CuFeS2 [I-42d]; r²SCAN (remark: in its own antiferromagnetic order); magnetization M 0.0 μB per atom
MnGa4 [Im-3m]; BLYP (remark: in its own antiferromagnetic order); magnetization M 0.0 μB per atom
lawrencite (FeCl2) [R-3m]; HSEsol (remark: in its own antiferromagnetic order); magnetization M 0.0 μB per atom; vs measured: saturation moment per atom = 1.467 μB (single crystal, in a saturating field, 4.2 K, saturation magnetisation above the metamagnetic transition)
TmNi2B2C [I4/mmm]; BEEF-vdW (remark: 4f moments left out); magnetization M 0.0 μB per atom
rocksalt ytterbium monoarsenide; RPBE; magnetization M 0.0 μB per atom
spinel Yb2CdS4; rVV10 (remark: in its own antiferromagnetic order); magnetization M 0.0 μB per atom
CdCl2-type nickel diiodide; HSEsol (remark: in its own antiferromagnetic order); magnetization M 0.0 μB per atom
orthorhombic La-4310 [Cmce]; r2SCAN+D4; magnetization M 0.2 μB per atom
orthorhombic manganese(II) niobate [Pbcn]; r2SCANh (remark: in its own antiferromagnetic order); magnetization M 0.0 μB per atom
rhombohedral Fe3 Y1 [R-3m]; LDA; magnetization M 1.1 μB per atom; vs measured: net moment = 1.33 μB/atom (at 2 K, by SQUID magnetometry, on a polycrystal)
honeycomb lithium iridate; rev-vdW-DF2; magnetization M 0.2 μB per atom
layered perovskite SRO214; BLYP (remark: in its own antiferromagnetic order); magnetization M 0.0 μB per atom
hexagonal Mn5Si3; PBE0; magnetization M 2.0 μB per atom
cubic Gd1 Ir2 [Fd-3m]; optB86b-vdW; magnetization M 2.3 μB per atom; vs measured: net moment = 2.33 μB/atom (roughly, by magnetic measurements)
tetragonal uranium diarsenide [P4/nmm]; rVV10 (remark: in its own antiferromagnetic order); magnetization M 0.0 μB per atom
Y3Fe5O12 [Ia-3d]; r2SCANh; magnetization M 0.2 μB per atom; vs measured: saturation moment per atom = 0.25 μB (garnet, single crystal, 5.5 K, vibrating sample magnetometry)
Heusler Co2MnGe; r2SCAN+D4; magnetization M 1.3 μB per atom; vs measured: saturation moment per atom = 1.28 μB (L21, spontaneous magnetisation at 4.2 or 5 K)
rhombohedral vanadium trichloride [R-3]; vdW-DF-cx; magnetization M 0.5 μB per atom
monoclinic Cr5 Se8 Tl1 [C2/m]; revPBE (remark: in its own antiferromagnetic order); magnetization M 0.0 μB per atom
orthorhombic Cd1 Ce1 Cs1 Se3 [Cmcm]; LDA; magnetization M 0.2 μB per atom
orthorhombic C2 Co1 Lu1 [Amm2]; OFR2; magnetization M 0.0 μB per atom
tetragonal cerium orthovanadate [I41/amd]; PBE0 (remark: in its own antiferromagnetic order); magnetization M 0.0 μB per atom
trigonal manganese dibromide [P-3m1]; LAK (remark: in its own antiferromagnetic order); magnetization M 0.0 μB per atom
columbite-type nickel(II) niobate; GGA-PBEsol (remark: in its own antiferromagnetic order); magnetization M 0.0 μB per atom
hexagonal Pb3 Sc5 [P63/mcm]; vdW-DF2; magnetization M 0.0 μB per atom
YbPO4 [I41/amd]; r2SCAN+rVV10 (remark: in its own antiferromagnetic order); magnetization M 0.0 μB per atom
cubic nickel(II) orthosilicate [Fd-3m]; HSEsol (remark: in its own antiferromagnetic order); magnetization M 0.0 μB per atom
monoclinic molybdenum oxide dichloride [C2/m]; HSE06+D3 (remark: in its own antiferromagnetic order); magnetization M 0.0 μB per atom
double perovskite barium nickel tungstate; r2SCAN+D4 (remark: in its own antiferromagnetic order); magnetization M 0.0 μB per atom
trinickel diborate kotoite; BLYP (remark: in its own antiferromagnetic order); magnetization M 0.0 μB per atom
NaFeO2 [Pna21]; MS2 (remark: in its own antiferromagnetic order); magnetization M 0.0 μB per atom; vs measured: NaFeO2 (R-3m): saturation moment per atom = 1.25 μB (in a saturating field, pulsed-field magnetization to 25 T)
orthorhombic Co2 O5 Sr2 [Ima2]; RPBE; magnetization M 0.1 μB per atom